First-principles data

With SevenNet-0 (machine-learned potential), we obtain for silver selenide (space group P3̄m1, no. 164) a volume of 20.9 Å³/atom. Experimentally, Ag2Se (P212121) has a volume of 19.80 Å³/atom (diffraction).
With HSE, we obtain for magnesium metagermanate ilmenite a volume of 9.7 Å³/atom. In experiments on it, the volume is 9.67 Å³/atom (diffraction).
Calculations on rhombohedral Al4C3 (space group R-3m) with GGA-PBEsol yield a volume of 11.5 Å³/atom. Experimentally, it has a volume of 11.42 Å³/atom (diffraction).
With LDA, we obtain for Li₂Ca (space group Fd3̄m, no. 227) a volume of 25.6 Å³/atom. Experimentally, it has a volume of 28.94 Å³/atom (diffraction).